Simulation summary

Formula & Symmetry & Case & Method & Remark & Result & experimental value \\
\hline
TaRu2Pt & I-4m2 & - & rev-vdW-DF2 & - & calculated E_gap 0.00 eV & - \\
PtAg3 & Pm-3m & - & WC & - & cell volume per atom 16.4 Å³ per atom & - \\
MgYAlSi2 & P3m1 & - & HSE03 & - & calculated E_gap 0.00 eV & - \\
LuInV2O8 & I-4 & - & r²SCAN & - & wavenumber of the lowest-lying optical phonon at the Brillouin zone centre (negative if imaginary) 122.6 1/cm & - \\
KLi3TiS4 & P-43m & - & mTASK & - & electron effective mass m* 2.67 m0 & - \\
ZrPt8 & I4/mmm & - & r²SCAN & - & crystallographic density D_x 19.39 g/cm³; average nearest-neighbor distance 2.795 Å; unit-cell parameter a 8.442 Å; c-axis lattice parameter 3.970 Å; average nearest-neighbor distance at the 12-coordinate Zr site 2.799 Å & a = 8.411, c = 3.96 Å (polycrystal, X-ray diffraction at room temperature) \\
CdHgZn2Se4 & Cm & uniaxially strained by +2% along [100] & HSE & - & wavenumber of the lowest-lying optical phonon at the Brillouin zone centre (negative if imaginary) 29.15 1/cm & - \\
MgCd2Hg2Te5 & Imm2 & - & HSE & - & calculated E_gap 1.04 eV & - \\
CaMgAu2Zn & F222 & - & GGA-PBEsol & - & D(E) averaged from about 0.4 eV below to about 0.4 eV above E_F 0.420 states/eV per atom & - \\
VPt3 & Pm-3m & +3% uniaxial strain along [001], other dimensions held & r²SCAN+rVV10 & - & calculated E_gap 0.00 eV & - \\
V2PdN & R-3m & - & PET-OMat-S (machine-learned potential) & - & wavenumber of the lowest-lying optical phonon at the Brillouin zone centre (negative if imaginary) 74.59 1/cm & - \\
InGaAl2N4 & P-42m & P = 2.5 GPa & SOGGA11-X & - & calculated direct gap E_g,dir 5.157 eV & - \\
MgNaAgSnS4 & I-4 & uniaxially strained by +2.4% along [001] & r²SCAN & - & unit-cell parameter a 5.918 Å; c-axis lattice parameter 11.42 Å; crystallographic density D_x 3.338 g/cm³; average nearest-neighbor distance 2.475 Å; shortest S nearest-neighbour distance 2.412 Å; longest S–neighbour distance in the first coordination sphere 2.686 Å & - \\
K2CaCl4 & C2/m & - & HSE & - & electron effective mass m* 0.45 m0 & - \\
Ag2CS3 & P2_1/m & - & r²SCAN+D3(BJ) & - & wavenumber of the lowest-lying optical phonon at the Brillouin zone centre (negative if imaginary) 12.92 1/cm & - \\
Sc2RuPt & P4/mmm & +3% biaxial strain in (100), no Poisson relaxation & HSE & - & E_strained − E_unstrained 33.45 meV per atom; direction-averaged in-plane stress σ_ip (positive for tension) 9.951 GPa & - \\
PbHgSTe & Pmm2 & - & HSE & - & calculated direct gap E_g,dir 1.494 eV; directional harmonic mean hole mass ⟨1/m_h*⟩⁻¹ 0.760 m0 & - \\
Ga6N2P3As & P3m1 & - & r²SCAN & - & wavenumber of the lowest-lying optical phonon at the Brillouin zone centre (negative if imaginary) 46.92 1/cm & - \\
Si2GeSn & P3m1 & - & GFN1-xTB (tight binding) & - & cell volume per atom 24.5 Å³ per atom & - \\
Y2BiSbTe6 & Pm & - & DFT-LDA & - & calculated E_gap 0.45 eV & - \\
TiTe3 & P21/m & - & r²SCAN+D3(BJ) & - & wavenumber of the lowest-lying optical phonon at the Brillouin zone centre (negative if imaginary) 34.01 1/cm & - \\
RhAsSe & P2_13 & P = 10 GPa & HSE & - & calculated direct gap E_g,dir 2.086 eV & - \\
Hf3ZrC2S2 & P3m1 & - & vdW-DF3-opt1 & doubtful: it includes the strain energy of another functional's geometry & formation energy from the elements -1.53 eV/atom & - \\
In2Te2BrI & Cm & - & r²SCAN+D3(BJ) & - & cell volume per atom 37.8 Å³ per atom & - \\